First-principles data

1. ordered Ga0.5Al1.5O3 (Cm, monoclinic): PET-MAD-S 1.6 (machine-learned potential) atomic volume 9.7 Å^3/atom
2. Ba4SbNbS8 (C2/m): PBE atomic volume 28.1 Å^3/atom
3. Zn3Sb2 (Pn-3m): AM05 atomic volume 24.5 Å^3/atom
4. Ta2O5 (Cmmm), +1% biaxial strain in the (001) plane: AM05 atomic volume 14.1 Å^3/atom [lab value: unstrained Ta2O5 (Pmmm): volume 12.73 Å³/atom (diffraction)]
5. wurtzite BeTe, biaxial ε_∥ = -2.4%, (0001) plane: GFN1-xTB (tight binding) atomic volume 20.6 Å^3/atom
6. ordered Ge0.5Si0.5O2 (C2221, orthorhombic), biaxial ε_∥ = -0.5%, (010) plane: MACE-MPA-0 (machine-learned potential) atomic volume 15.5 Å^3/atom
7. Zn3S2Se (Imm2, orthorhombic), biaxial ε_∥ = -3%, (010) plane: revPBE atomic volume 21.0 Å^3/atom
8. Cd4Hg2S5Te (P3m1, trigonal): PBE atomic volume 27.8 Å^3/atom
9. Ge2SiC (P-4m2), -1% biaxial strain in the (001) plane: PBEsol atomic volume 16.2 Å^3/atom
10. rocksalt HfN: PET-OMAD-S (machine-learned potential) atomic volume 11.4 Å^3/atom [lab value: volume 11.53 Å³/atom (diffraction)]
11. Al2CH2 (I-4m2, tetragonal): PET-OMat-S (machine-learned potential) atomic volume 12.7 Å^3/atom
12. ordered Hf1.5Zr1.5N2O3 (Cm, monoclinic): PBEsol atomic volume 13.9 Å^3/atom
13. ordered SnS0.75Se1.25 (Cm, monoclinic): LDA atomic volume 23.5 Å^3/atom
14. CuInW2O8 (C2/c, monoclinic), biaxial ε_∥ = -1%, (001) plane: PBEsol atomic volume 11.4 Å^3/atom [lab value: unstrained CuInW2O8 (C2/c): volume 11.68 Å³/atom (diffraction)]
15. SrTiO3 (Amm2), -0.8% uniaxial strain along [100]: PET-MAD-S 1.6 (machine-learned potential) atomic volume 11.9 Å^3/atom [lab value: unstrained SrTiO3 (Pm-3m): volume 11.91 Å³/atom (diffraction)]
16. Cd3SeTe2 (P3m1): PET-OMat-S (machine-learned potential) atomic volume 34.1 Å^3/atom